When interstitial H in Pd-Ga compound Pd5Ga7 (space group No. 166) is calculated with r²SCAN, the binding energy E_b of one inserted H atom is -0.94 eV, the relaxation volume of one H interstitial is 5.3 Å³ and the change in the cell's net magnetic moment due to a single hydrogen interstitial is 0.00 Bohr magnetons. When 800 °C-grown GaAs + 10% GaP alloy (anion share 0.5, Zn dopant at 10^16.2 atoms/cm³) is calculated with VASP (PBEsol with hybrid band edges), the log10 hole carrier concentration (cm-3) is 16.19, the base-10 logarithm of the compensating charge per cubic centimeter is 13.71, the log10 of the solubility limit in cm⁻³ is 19.92 and the dopant chemical potential relative to saturation is -1.41 eV. When Ca2Mg2CuP3 (calcium magnesium copper phosphide) (space group No. 194) is calculated with r2SCAN+rVV10, the heat of formation is -1.07 eV atom⁻¹. When Ca25Mg2O27 (calcium magnesium oxide) (space group No. 166) is calculated with r2SCAN+rVV10, the magnetization M is 0.00 μ_B/atom. When Mg in Al13Ga23N36 is calculated with HSE06 with charge correction, and PBE+U band edges corrected to HSE06, the defect level position above E_v is 0.4416 eV. When BiSb3Se6 (space group No. 26) is calculated with r2SCAN+rVV10, the cell volume per atom is 27.9 Å3/atom. We ran HSE06 on ZnInAlSe4 (zinc indium aluminum selenide) (space group No. 82) and found that its theoretical smallest direct gap is 2.55 eV. We ran r²SCAN on CaSiN2 (space group I-42d) and found that its cell volume per atom is 12.0 Å3/atom. Experiment gives CaSiN2 (Pbca) a volume of 12.11 Å³/atom (150 K, diffraction). We ran r2SCAN+rVV10 on the (311) facet of Sc-Re-Pt compound Sc2RePt (space group No. 225) (alt. termination) and found that its E_surf is 1.96 J/m2. We ran PBE on Cs7Li2Si2O8(100) (space group No. 2) and found that its WF is 1.84 eV. When WSe2, doped with 10^20.52 cm⁻³ Ta, grown at 1075 °C with anion share 0.8 and 10^−1 bar of hydrogen, annealed at 1050 °C is calculated with VASP (PBEsol with hybrid band edges), the log10 hole carrier concentration (cm-3) is 20.52, the acceptor energy level is 0.158 eV, the log10 of the solubility limit in cm⁻³ is 20.67 and the dopant chemical potential relative to saturation is -0.0854 eV. When Li2CdSiO4 (space group No. 31) is calculated with LDA, the heat of formation is -2.46 eV atom⁻¹.